Computed values

When LiBiSe2 (I41/amd) is calculated with r2SCAN+rVV10, the cell volume per atom is 24.1 Å^3/atom.

We ran r²SCAN on cubic Li2CuGe (No. 216) and found that its cell volume per atom is 12.9 Å^3/atom.

When triclinic SiP2OF2 (No. 1) is calculated with r2SCAN+rVV10, the cell volume per atom is 17.9 Å^3/atom.

When tetragonal Sc2Ni2B2C3 (No. 139) is calculated with r²SCAN, the cell volume per atom is 10.4 Å^3/atom.

When RbH (Pm-3m) is calculated with HSE06, the cell volume per atom is 23.2 Å^3/atom. When RbH (Fm-3m) is measured, the volume is 27.50 Å³/atom (diffraction).

When monoclinic LiHg2ScO4 (No. 12) is calculated with r²SCAN, the cell volume per atom is 13.4 Å^3/atom.

When tetragonal SrAgBr (No. 129) is calculated with vdW-DF3-opt2, the cell volume per atom is 27.5 Å^3/atom.

When monoclinic rubidium dichromate (No. 15) is calculated with r2SCAN+rVV10, the cell volume per atom is 17.0 Å^3/atom. Measurements on Rb2Cr2O7 (C2/c) find a volume of 17.69 Å³/atom (diffraction).